Calculated properties

Al6C3TeS2 (C2, monoclinic) was studied in DFT (r2SCAN), where its cell volume per atom equals 16.4 Å³ per atom.

Within BLYP, Rb2BiSbO4 (C2) (remark: doubtful: it includes the strain energy of another functional's geometry) is found to have a ΔE_mix vs. C2/c RbSbO2 and C2/c RbBiO2 of 1.923 meV atom⁻¹.

Ni3Pt (R-3m, rhombohedral) was studied in SOGGA11, where its magnetic moment per atom equals 0.59 μB/atom. In the lab, Ni0.75Pt0.25 (alloy) shows a saturation moment per atom of 0.44 μB.

Within DFT (PBEsol), W2ZrTa3 (P4/mmm, tetragonal) is found to have a DOS within ~0.2 eV of E_F of 0.966 states/eV per atom.

Within PBEsol+U, InGd2 (P6_3/mmc, hexagonal) is found to have a DOS within ~0.4 eV of E_F of 0.960 states/eV per atom, a DOS spin polarization near E_F of 34.23 % and a largest atomic spin magnetic moment of 7.139 μ_B.

Within HISS, Ir3Hf2Sc (P4/mmm, tetragonal) is found to have a cell volume per atom of 17.0 Å³ per atom.

Within DFT (r2SCAN), Al3GaN3As (Cm, monoclinic) (at 6 GPa) is found to have a DOS within ~0.2 eV of E_F of 0.061 states/eV per atom.

Within DFT (r2SCAN), Cs2ThBr2Cl3I (Fmm2) is found to have an average ε_∞ of 2.844 and a direction-averaged n(0) of 1.686.

TaN (P-62m) (at 4 GPa) was studied in HISS, where its cell volume per atom equals 11.0 Å³ per atom. Experimentally, TaN (P-62m) at ambient pressure has a volume of 11.34 Å³/atom (diffraction).

Within DFT (LDA), fluorite-type strontium dichloride (Fm-3m, cubic) (-1.5% biaxial strain in the (001) plane) is found to have an E_strained − E_unstrained of 3.457 meV atom⁻¹ and a mean in-plane normal stress in the tension-positive convention of -1.436 GPa.

Within RPA@r2SCAN, magnesium fluorotitanate (R-3, rhombohedral) (remark: doubtful: it includes the strain energy of another functional's geometry) is found to have a formation energy from the elements of -3.60 eV atom⁻¹.

SnCuCa2N (P4/mmm, tetragonal) was studied in DFT (r2SCAN), where its DOS within ~0.2 eV of E_F equals 0.733 states/eV per atom, its free-carrier plasma energy averaged over all directions equals 3.224 eV, its free-carrier plasma energy in the ab plane equals 2.813 eV, its Drude plasma frequency for light polarized along c equals 3.919 eV, its ρ_0λ averaged over transport directions equals 19.77 10⁻¹⁶ Ω m² and its (ρλ)_ab equals 19.02 10⁻¹⁶ Ω m².